Calculated properties

BLYP gives Fe3Sn in P63/mmc a magnetic moment of 1.61 μB per atom. Experiment gives it a saturation moment per atom of 1.7 μB (single crystal, 2 K, SQUID magnetometry).
r²SCAN+D3(BJ) predicts that CCl3F3Sn in C2/m (remark: doubtful) has an effective mass of electrons of 2.42 m_e.
SCAN+rVV10 gives Pt7Al in Fm-3m (+3% uniaxial strain along [111]) (remark: doubtful: the average over energy may be far from the value at the Fermi level itself, and can even change the other way) a N(E) within ~0.2 eV of E_F of 0.991 states/eV per atom.
LDA predicts that Y3Ru2In in P4/mmm has a N(E) within ~0.2 eV of E_F of 0.528 states/eV per atom.